FeIr4In3 (P4/mmm), (001) biaxial strain, ε = -1.2% | DFT-r2SCAN | total magnetic moment per atom 0.54 μB/atom
Co2PdCu2 (C2/m) | optPBE-vdW | density of electronic states g(E) within roughly 0.2 eV on either side of the Fermi level 0.786 states/eV per atom | spin polarization around the Fermi energy -61.85 % | maximum atom-resolved spin moment 1.603 μB
MnIr8 (I4/mmm) | DFT-PBEsol | total magnetic moment per atom 0.13 μB/atom
InAlB2N4 (P3m1) | mBJ | electron effective mass m* 0.58 m0
Ba3FeSn2O9 (P-3m1), at 5 GPa | DFT-HSE06 | calculated band gap 0.00 eV
ScTiRu (Pmmm) | DFT-PBEsol | average volume per atom 16.5 Å3/atom
TiVSn2S8 (P2/m), +2% (001) biaxial strain, out-of-plane dimension fixed | r²SCAN+D3(BJ) | total magnetic moment per atom 0.09 μB/atom
PtCo3Ni (R3m) | PET-OMat-S (machine-learned potential) | formation enthalpy 0.03 eV/atom
Te (P21) | r²SCAN+D3(BJ) | average volume per atom 36.9 Å3/atom [observed: Te (P3121): volume 33.94 Å³/atom (diffraction)]
Ag3VTe4 (P-43m) | B1WC | calculated band gap 1.45 eV
C8H6Br4 (P-1) | r²SCAN+D3(BJ) | average volume per atom 14.6 Å3/atom [observed: volume 14.70 Å³/atom (100 K, diffraction)]
BaCuTiH6 (F-43m), cell parameters taken from SrCuTiH6 | AM05 | total magnetic moment per atom 0.12 μB/atom